intermetallic TiNbRu2Co2 [Imm2, No. 44], +2.25% biaxial strain in the (010) plane | DFT (r2SCAN) | maximum distance from Ti to its first-shell neighbors: 3.021 Å | ε_zz (z normal to the (010) plane): -1.923 %
lithium lutetium scandium telluride (Li4LuSc3Te8) [C2/m, No. 12] | DFT (PBEsol) | bulk modulus K: 48 GPa
C10H14O4Pt [P-1, No. 2], +1% biaxial strain in the (001) plane, other dimensions held | rVV10 | strain-induced change in total energy: 0.192 meV/atom | average in-plane stress (tensile positive): 0.314 GPa
Y6AsP4Bi [C2/m, No. 12], +1.6% uniaxial strain along [001] | MACE-MPA-0 (machine-learned potential) | mean atomic volume: 25 Å³/atom
manganese cobalt boride (MnCoB2) [Pmc21, No. 26], at 6 GPa | DFT (PBEsol) | D(E) averaged from about 0.4 eV below to about 0.4 eV above E_F: 0.720 states/eV per atom | spin polarisation in the vicinity of the Fermi level: -25.39 % | Hill-averaged shear modulus G_H: 166.3 GPa | VRH-averaged elastic modulus E: 426.4 GPa | maximum local spin moment: 1.503 μB | Poisson's ratio ν_H in the Hill approximation: 0.282
intermetallic Au6In2Sn [C2/m, No. 12] | r²SCAN+SOC | D(E) averaged from about 0.2 eV below to about 0.2 eV above E_F: 0.281 states/eV per atom
intermetallic CoPt3Al12 [P4/mmm, No. 123], -2.25% biaxial strain in the (001) plane | DFT (r2SCAN) (remark: doubtful) | strain-induced change in total energy: 13.92 meV/atom
germanium disulphide (GeS2) [P63/mmc, No. 194] | r²SCAN+D3(BJ) | ΔH_f: 0.0 eV atom⁻¹ [measured: GeS2 (P21/c): formation enthalpy -125 kJ/mol, or -0.431 eV per atom (at 298 K, by fluorine bomb calorimetry)]
Cr3Fe5 [Cmmm] | DFT (PBEsol) (remark: doubtful) | ΔH_f: 0.1 eV atom⁻¹
Al2GaP2As [I4mm, No. 107] | MS-PBEl | D(E) averaged from about 0.2 eV below to about 0.2 eV above E_F: 0.389 states/eV per atom
intermetallic TaNbPt3 [P4mm, No. 99] | DFT (r2SCAN) | mean atomic volume: 16 Å³/atom
CsSbTe2 [R3m, No. 160] | DFT (r2SCAN) | second-order elastic constant C33: 51.33 GPa | second-order elastic constant C44: 16.80 GPa | Poisson's ratio ν_H in the Hill approximation: 0.270 | polycrystalline longitudinal sound velocity: 2.969 km/s | transverse elastic wave velocity in the polycrystal: 1.666 km/s | θ_D from elastic constants: 161.5 K
MoReS4 [P-6m2], at 1.5 GPa | SCAN | calculated energy gap: 0.0 eV
beryllium calcium oxide (BeCaO2) [I-42d, No. 122], +1.5% biaxial strain in the (001) plane, other dimensions held | hybrid DFT (HSE06) | average nearest-neighbor distance: 1.849 Å | shortest bond length from Be to its first coordination sphere: 1.686 Å | maximum distance from Be to its first-shell neighbors: 1.686 Å
PtZr2S3Se3 [R3, No. 146] | B3LYP | calculated energy gap: 2.0 eV
HfSeTe [I212121, No. 24] | hybrid DFT (HSE06) | calculated energy gap: 2.0 eV
Zr4InSiC2 [P-6m2, No. 187] | SevenNet-l3i5 (machine-learned potential) | Hill-averaged shear modulus G_H: 61.64 GPa | VRH-averaged elastic modulus E: 160.3 GPa | second-order elastic constant C11: 219.6 GPa | second-order elastic constant C12: 95.82 GPa | second-order elastic constant C13: 92.18 GPa | second-order elastic constant C33: 203.7 GPa
COSe [R3m], on the lattice of COS | LC-ωPBE | calculated direct gap E_g,dir: 10.56 eV
ordered In0.4Sc0.2Al0.4N [I-4m2, No. 119] | vdW-DF-cx | calculated direct gap E_g,dir: 1.270 eV
intermetallic Co2FePd [P4/nmm, No. 129] | hybrid DFT (HSE06) (remark: doubtful: it includes the strain energy of another functional's geometry) | ΔH_f: -0.3 eV atom⁻¹
ordered SrTe0.25Se0.75 [I4/mmm, No. 139] | hybrid DFT (HSE06) | ρ: 4.558 g/cm^3 | average nearest-neighbor distance: 3.159 Å | a-axis length: 6.392 Å | cell length c: 25.50 Å
wolframite-type scandium orthotantalate, +2.4% uniaxial strain along [010], other dimensions held | DFT (r2SCAN) (remark: doubtful) | hole effective mass (harmonic mean over directions): 3.611 m0
iron iridium manganese silicide (Fe4IrMnSi2) [P-4m2, No. 115] | DFT (PBEsol) | ρ: 9.729 g/cm^3 | average nearest-neighbor distance: 2.412 Å | a-axis length: 3.982 Å | cell length c: 5.669 Å | average distance from the Mn site to its 8 nearest neighbors: 2.403 Å
CaMgSi2P4 [I-4, No. 82] | hybrid DFT (HSE06) | calculated energy gap: 2.0 eV